{"compound": "PtTe", "space_group": "P6₃/mmc", "method": "PBEsol+SOC", "computed band gap Eg [eV]": 0.00, "measured": "PtTe (R-3m): band gap 0 eV (a metal, no gap)"}
{"compound": "NiAs-type ScTe", "method": "optPBE-vdW", "computed band gap Eg [eV]": 0.00}
{"compound": "Sr4CuAuBi2", "space_group": "P4/nmm", "system": "2 + 2 superlattice", "method": "r2SCAN", "computed band gap Eg [eV]": 0.42}
{"compound": "HfN₂Sc", "space_group": "P4/mmm", "method": "HSE06", "computed band gap Eg [eV]": 0.00}
{"compound": "TaTiSi", "space_group": "P4/nbm", "system": "2 + 2 superlattice", "method": "HSE03", "computed band gap Eg [eV]": 0.00}
{"compound": "TiSe", "space_group": "P-6m2", "method": "HSE12s", "computed band gap Eg [eV]": 0.00}
{"compound": "In₂S", "space_group": "R3̄m", "method": "optB86b-vdW", "computed band gap Eg [eV]": 0.00}
{"compound": "NaLiTa2O6", "space_group": "R3", "system": "2 + 2 superlattice", "method": "GW (G0W0 from PBE)", "computed band gap Eg [eV]": 4.98}
{"compound": "InAlNSb", "space_group": "P-4m2", "method": "PBEsol", "computed band gap Eg [eV]": 0.00}
{"compound": "Ca₂GeLaN", "space_group": "P4/mmm", "method": "LAK", "computed band gap Eg [eV]": 0.00}
{"compound": "Al₂GaHfTiW", "space_group": "P2/m", "system": "m/n superlattice, m = 2, n = 2", "method": "HSE06", "computed band gap Eg [eV]": 0.00}
{"compound": "Ti10VCr", "space_group": "P-62m", "system": "1 + 1 superlattice", "method": "PBEsol+DMFT", "computed band gap Eg [eV]": 0.00}
{"compound": "β-cristobalite O₂Si", "space_group": "I4̄2d", "method": "QSGW", "computed band gap Eg [eV]": 10.52, "measured": "O2Si (phase not stated): band gap 8.8 eV (approximate value)"}
{"compound": "AuCaCoGe₂", "space_group": "I4̄m2", "method": "HSEsol", "computed band gap Eg [eV]": 0.00}
{"compound": "A15 Mo₃Pt", "space_group": "Pm3̄n", "method": "HSE06", "computed band gap Eg [eV]": 0.00, "measured": "band gap 0 eV (A15, a metal, no gap)"}
{"compound": "In2Ga2AsPSb2", "space_group": "P2", "system": "1 + 1 superlattice", "method": "r²SCAN+D3(BJ)", "computed band gap Eg [eV]": 0.00}